DFT results

Crystal	Space group	Case	experiment	Theory	Remark	Volume per atom [Å³/atom]
Ba2TiGeO6	P4/mmm	-	-	SevenNet-0 (machine-learned potential)	-	12.9
orthorhombic magnesium vanadium oxide Mg$_{2}$VO$_{3}$	Immm	-	-	r²SCAN	-	9.5
hexagonal Kr	P6$_{3}$/mmc	-	-	PET-OMAD-S+D3(BJ) (machine-learned potential)	-	137.6
monoclinic C3 Si2	C2/m	-	-	PBEsol+D3(BJ)	-	9.8
cubic intermetallic LiNbIrIn	F$\bar{4}$3m	-	-	HSE12	-	15.6
YAlCu2O2Se2	P4mm	-	-	PBEsol	-	14.8
orthorhombic intermetallic Fe$_{5}$CoPd$_{4}$	Cmmm	-	-	PBEsol	-	12.7
B2 CoGa	Pm-3m	+1.5% biaxial strain in the (111) plane	unstrained CoGa (Pm-3m): volume = 11.92 Å³/atom (diffraction)	OFR2	-	11.6
orthorhombic C1 Si13	Imm2	at 10 GPa	-	GAM	-	16.8
hexagonal Be$_{3}$N$_{2}$	-	+1.5% biaxial strain in the (0001) plane	unstrained Be3N2 (Ia-3): volume = 6.75 Å³/atom (diffraction)	r²SCAN	-	7.0
orthorhombic chromium iron cobalt boride Cr$_{6}$FeCoB$_{4}$	Amm2	-	-	PBEsol	-	8.9
tetragonal cadmium zinc sulfide CdZn$_{3}$S$_{4}$	I$\bar{4}$2m	-	-	PBEsol	-	20.5
trigonal Cd5 Hg1 S2 Te4	P3m1	-	-	HSE06	-	31.9
hexagonal intermetallic Nb$_{2}$RuCu$_{3}$	P6$_{3}$/mmc	-	-	HSE06	-	14.1
orthorhombic C1 Se2	Pbcn	-	-	HSE06+D3	-	34.2
rhombohedral cadmium scandium tin oxide CdSc$_{2}$SnO$_{6}$	R3	+1% uniaxial strain along [0001]	-	PET-OMat-S (machine-learned potential)	-	12.8
cubic barium titanium tin oxide Ba$_{2}$TiSnO$_{6}$	Fm$\bar{3}$m	-0.75% biaxial strain in the (001) plane	-	SevenNet-l3i5 (machine-learned potential)	-	13.8
ScSiGeTaO8	I-4m2	+2.4% biaxial strain in the (001) plane	-	PBEsol	-	11.2
VTaMoMn	P42/mmc	-	-	OFR2	-	14.2
Ni7Ge2Si2	P3m1	at 9 GPa	-	PBEsol	-	11.1
Ga8P7Sb	I-42m	-	-	PBEsol	-	21.0
rhombohedral manganese cobalt fluoride MnCoF$_{6}$	R$\bar{3}$	-	-	PBEsol	not the ground state	12.1
monoclinic La2 Na1 S1 Se3 Tl1	C2/m	C2/m order with 50% unlike pairs	-	PBEsol	-	29.0
monoclinic intermetallic Mo$_{5}$Co$_{3}$Ni$_{2}$	Cm	at 10 GPa	-	HSE12s	-	12.3